Simulation summary

monoclinic SrCa<sub>4</sub>S<sub>5</sub> in C2/m was studied in HSE, where its cell volume per atom equals 24 Å3/atom.
In experiments on BaCrO4 (Pnma), the volume is 15.38 Å³/atom (diffraction). Within HSE, tetragonal barium chromate(VI) in I4<sub>1</sub>/amd is found to have a cell volume per atom of 18 Å3/atom.
Nb2Co2In in P4/mbm was studied in MACE-MPA-0 (machine-learned potential), where its cell volume per atom equals 15 Å3/atom.
Within PET-OMat-S (machine-learned potential), Sr3MnSnO7 in I4mm (remark: not the ground state) is found to have a cell volume per atom of 14 Å3/atom.
LaRhGa4Ge2 in P4/mmm was studied in PET-OMat-S (machine-learned potential), where its cell volume per atom equals 20 Å3/atom.
Within HSE, tetragonal La<sub>2</sub>TiN<sub>2</sub>Te<sub>2</sub> in I4/mmm is found to have a cell volume per atom of 22 Å3/atom.
In experiments on MgTe2 (Pa-3), the volume is 28.89 Å³/atom (diffraction). MgTe2 in Pnnm was studied in PET-OMAD-S (machine-learned potential), where its cell volume per atom equals 30 Å3/atom.
elpasolite Cs<sub>2</sub>NaUCl<sub>6</sub> was studied in r²SCAN, where its cell volume per atom equals 33 Å3/atom.
hexagonal RhZn<sub>2</sub>Ga in P6<sub>3</sub>/mmc was studied in r²SCAN+D3(BJ), where its cell volume per atom equals 15 Å3/atom.
hexagonal Nb<sub>2</sub>Ni<sub>3</sub>Al in P6<sub>3</sub>/mmc was studied in r²SCAN, where its cell volume per atom equals 13 Å3/atom.
Within PET-OMAD-S+D3(BJ) (machine-learned potential), monoclinic In<sub>3</sub>GaN<sub>2</sub>As<sub>2</sub> in Cm is found to have a cell volume per atom of 19 Å3/atom.
Experimentally, ZrSiTe (P4/nmm) has a volume of 21.58 Å³/atom (diffraction). Within rev-vdW-DF2, tetragonal zirconium silicon telluride in P4/nmm is found to have a cell volume per atom of 22 Å3/atom.
Cu4ZnHgGe2S2Se6 in Cm was studied in r²SCAN, where its cell volume per atom equals 22 Å3/atom.
Within GGA-PBEsol, CaMgLa4Se3S3 in P2/m is found to have a cell volume per atom of 25 Å3/atom.
Within HSE, Ca2H3F in Pmc21 is found to have a cell volume per atom of 12 Å3/atom.
SrGa2Si2 in P-3m1 was studied in r²SCAN, where its cell volume per atom equals 22 Å3/atom.
Within GGA-PBEsol, Nb4SnC2P in P-6m2 is found to have a cell volume per atom of 14 Å3/atom.
hexagonal Zr<sub>3</sub>NiLi<sub>2</sub>Al<sub>3</sub> in P-62m was studied in r²SCAN, where its cell volume per atom equals 17 Å3/atom.
Within PET-MAD-S 1.6+D3(BJ) (machine-learned potential), LiCdI3 in C2/m is found to have a cell volume per atom of 36 Å3/atom.
trigonal thallium hexafluorogermanate in P-3m1 was studied in PET-OMat-S (machine-learned potential), where its cell volume per atom equals 17 Å3/atom.
Within GGA-PBEsol, monoclinic CoCuAu<sub>2</sub>In<sub>2</sub> in C2/m is found to have a cell volume per atom of 18 Å3/atom.
Within r²SCAN+D3(BJ), tetragonal Sc<sub>5</sub>Ag<sub>4</sub>Al in P4/mmm is found to have a cell volume per atom of 19 Å3/atom.
Within GGA-PBEsol, rhombohedral B<sub>4</sub>PAs<sub>2</sub>Sb in R3m is found to have a cell volume per atom of 14 Å3/atom.
Within GGA-PBEsol, monoclinic Y<sub>2</sub>Fe<sub>2</sub>CSi<sub>2</sub> in C2/m is found to have a cell volume per atom of 15 Å3/atom.